Computed values

Calculations on HfGeTe4 [Cmc21, orthorhombic] with HSE06 yield a calculated Eg (direct) of 0.74 eV. Calculations on KTlPb [Imma] with r2SCAN yield a mean atomic volume of 34.5 Å³/atom. With r2SCAN, for the best-conducting or the mean polarisation, we obtain for MnMoV6 [R-3m, rhombohedral] (remark: above a zero of ε1 at 2.10 eV that is too damped to count) a lowest plasmon energy (best-conducting or mean polarization) of 10.51 eV. Calculations on MoO5P [P4/n, tetragonal] with r2SCAN+U+rVV10 yield a calculated E_gap of 2.05 eV. Calculations on BaRh6Si4 [P-6m2] with isotropic Eliashberg theory in r2SCAN yield a superconducting Tc within the isotropic approximation to Eliashberg theory of 0.0 K. With r2SCAN, we obtain for the (100) surface plane of Al3Cu7Pr2 [P2/m, monoclinic] a work function Φ of 3.83 eV. Calculations on ErScB2O6 [R-3, rhombohedral] with Boltzmann equation in r2SCAN yield a proportion of κL due to wave-like phonon tunnelling at 300 K (Boltzmann equation, r2SCAN) of 3.80 %, a κL,max/κL,min at 300 K (r2SCAN, BTE) of 1.18, a smallest principal value of the lattice thermal conductivity tensor at 300 K from the Boltzmann transport equation with r²SCAN of 7.27 W m⁻¹ K⁻¹, an average frequency-normalised phonon linewidth at 300 K (Boltzmann transport, r2SCAN) of 1.72 % and a directionally averaged lattice contribution to the thermal conductivity at 300 K (DFT, r2SCAN) of 8.13 W m⁻¹ K⁻¹. Calculations on ilmenite-type magnesium metastannate with r2SCAN+rVV10 yield an E_form of -2.38 eV atom⁻¹. With r2SCAN, for the best-conducting or the mean polarisation, we obtain for Cs2Rb4O [I4/mmm] a lowest plasmon energy (best-conducting or mean polarization) of 2.50 eV. With r2SCAN, we obtain for thorium oxyselenide [P4/nmm, tetragonal] an E_form of -3.23 eV atom⁻¹. Calculations on the (111) surface plane of MoCs3F6 [Fm-3m, cubic] with r2SCAN+U (remark: may be polar) yield a surface energy σ of 0.43 J m⁻². With G0W0 with spin-orbit coupling, we obtain for Cd5TeSe4 [P3m1] a calculated E_gap of 0.78 eV. Measurements on CdSe0.8Te0.2 (alloy, P63mc) find a band gap of 1.56 eV (film, optical absorption). Calculations on Ba2NaO [Cmme, orthorhombic] with r2SCAN+rVV10 yield a reflectance contrast between polarisations at 555 nm of 8 points. With r2SCAN with spin-orbit coupling, we obtain for tricalcium uranate [R-3, rhombohedral] a relative weight of the Rashba component in the r2SCAN conduction-band-edge spin texture of 0.00 % and a valley splitting energy at the top of the valence band with the r2SCAN meta-GGA of 0.000 meV. Calculations on Mg3Y4Li [R-3m, rhombohedral] with r2SCAN yield an rms Fermi velocity of 2.86 10⁵ m/s, an ωp (E ∥ a) of 3.02 eV, an ωp,b of 3.02 eV and a c-axis plasma energy ħω_p of 3.09 eV. With r2SCAN+rVV10, we obtain for TiGeSb [P4/nmm, tetragonal] an E_form of -0.48 eV atom⁻¹.